Task: estimate the r2SCAN+D3(BJ) result for HfSnS2Se2 (Cm, no. 8).
Answer: DOS within ~0.4 eV of EF 0.145 states/eV per atom and highest Gamma-point phonon wavenumber of the calculated cell 317.5 cm-1

Task: estimate the r2SCAN result for TaNb3AsBi3 (Pmm2) (+1.2% uniaxial strain along [010]) (remark: without LO-TO splitting).
Answer: highest-frequency Γ mode without LO–TO splitting 238 cm-1

Q: What does vdW-DF2 give for Mg3CdSSeTe2 (Cm)?
A: The heat of formation is -1.10 eV per atom.

Task: estimate the MACE-MPA-0 (machine-learned potential) result for the beryllium magnesium selenide BeMg3Se4 (I-42m, no. 121).
Answer: lowest zone-center optical phonon frequency (negative if imaginary) 87.08 cm-1

Task: estimate the WC result for the yttrium cobalt germanide YCo2Ge2 (I4/mmm, no. 139) (+3% biaxial strain parallel to (001), zero out-of-plane strain).
Answer: theoretical band-gap energy 0.00 eV

Task: estimate the HSE06 result for L21 YPd2Sn (external pressure of 2.5 GPa).
Answer: volume 18.9 Å^3/atom
When YPd2Sn (Fm-3m) at ambient pressure is measured, the volume is 18.81 Å³/atom (diffraction).

Q: What does HSE06 give for FrAgCu2Se2 (C2/m)?
A: The theoretical Eg (direct) is 2.704 eV.

Q: What does r2SCAN give for In4GaPAs4 (R3m, no. 160) (ε_biax = +4.5% in the (0001) plane)?
A: The volume is 28.6 Å^3/atom.

Q: What does PBEsol give for Ba2CaSiO5 (P-42m, no. 111)?
A: The heat of formation is -2.89 eV per atom.

Task: estimate the r2SCAN result for the calcium manganese arsenide CaMn2As2 (P-3m1, no. 164) (+3% biaxial strain parallel to (0001), zero out-of-plane strain) (remark: not the ground state).
Answer: nearest-neighbor distance averaged over all atoms 2.757 angstrom, shortest Mn nearest-neighbour distance 2.665 angstrom and maximum distance from Mn to its first-shell neighbors 2.677 angstrom

Q: What does MACE-MPA-0 (machine-learned potential) give for ZrPbTeSe6 (Cm, no. 8)?
A: The Voigt–Reuss–Hill shear modulus is 7.25 GPa, the Young's modulus (Voigt–Reuss–Hill average) is 18.51 GPa, the highest Gamma-point phonon wavenumber of the calculated cell is 201.3 cm-1, the polycrystalline Poisson's ratio ν (Hill average) is 0.277, the longitudinal wave speed cL in a polycrystal is 2.053 km/s and the transverse wave speed cT in a polycrystalline solid is 1.141 km/s.

Q: What does PBEsol give for the hafnium gold aluminum silicide Hf3AuAl3Si2 (P-62m, no. 189)?
A: The elastic stiffness c33 is 202.9 GPa, the elastic stiffness c44 is 84.45 GPa, the polycrystalline Poisson's ratio ν (Hill average) is 0.334, the longitudinal wave speed cL in a polycrystal is 4.706 km/s, the transverse wave speed cT in a polycrystalline solid is 2.351 km/s and the Debye temperature (elastic) is 307.1 K.

Q: What does PET-MAD-S 1.6 (machine-learned potential) give for PbGe2SSeTe (I4mm, no. 107) (same cell size and shape as Sn2PbSSeTe)?
A: The lowest zone-center optical phonon frequency (negative if imaginary) is -137.3 cm-1.

Task: estimate the PBEsol result for HfSnGe2O8 (Cm).
Answer: theoretical band-gap energy 2.38 eV

Task: estimate the PET-OMat-S (machine-learned potential) result for the strontium molybdenum fluoride SrMoF6 (P312, no. 149).
Answer: bulk modulus B 27 GPa

Task: estimate the MACE-MPA-0 (machine-learned potential) result for the lutetium copper oxide Lu3CuO6 (P-1, no. 2) (under uniaxial strain of +3% in the [100] direction, other dimensions fixed).
Answer: strain energy 7.894 meV/atom and applied uniaxial stress (σ > 0 for tension) 6.622 GPa